Calculated properties

[PET-OMat-S (machine-learned potential)] Ca8Zn6CdGa in Cmmm: formation energy = -0.29 eV/atom
[PBEsol] Ga3BN2As2 in Pm: atomic volume = 14.4 A^3/atom
[PET-OMat-S (machine-learned potential)] Sc4RhCu2Pb in R-3m: bulk modulus K = 83 GPa
[LDA] Co3Fe2Pt in P3m1: DOS within ~0.2 eV of E_F = 1.146 states/eV per atom, electron spin polarization in an energy window around E_F = -64.55 %, largest single-site spin moment (m_max) = 2.618 μ_B
[rMS-RPBEl] MnFe5Al6 in P4/mmm, shear strain of +1.12% between the [110] and [001] directions: DOS within ~0.4 eV of E_F = 0.934 states/eV per atom, electron spin polarization in an energy window around E_F = -62.14 %, largest single-site spin moment (m_max) = 2.386 μ_B
[rev-vdW-DF2] CuGeIn2O5 in P3m1: optical reflectance for 589 nm light = 19.67 %, n(589 nm) = 2.244, extinction coefficient at 589 nm = 0.806, n(193 nm) = 1.880, extinction coefficient at 193 nm = 1.357
[PET-OMat-S (machine-learned potential)] Y2CoNi4Ge3 in P-4m2: formation energy = -0.58 eV/atom
[r2SCAN] Al7Sb5As2 in R3m, +1% biaxial strain in the (0001) plane: lattice strain perpendicular to the (0001) planes = -0.498 %
[r²SCAN+D3(BJ)] rhombohedral P, ε_[1-100] = +1%, uniaxial: atomic volume = 15.5 A^3/atom [measured: unstrained P (Cmce): volume 19.03 Å³/atom (293 K, diffraction)]
[r2SCAN] NiCu4 in P42/m: lattice parameter a = 5.656 Å, unit-cell edge length c = 7.013 Å, density ρ = 9.264 g cm⁻³, average nearest-neighbor distance ⟨d_NN⟩ = 2.493 Å, shortest Ni–neighbor distance in the first coordination shell = 2.491 Å, largest Ni–ligand distance in the first coordination shell = 2.529 Å
[MACE-MPA-0 (machine-learned potential)] TiIrCoAl in F-43m: atomic volume = 13.7 A^3/atom
[LDA (VWN)] LiCa2AgCl6 in R3: directional harmonic mean hole mass ⟨1/m_h*⟩⁻¹ = 3.230 m_e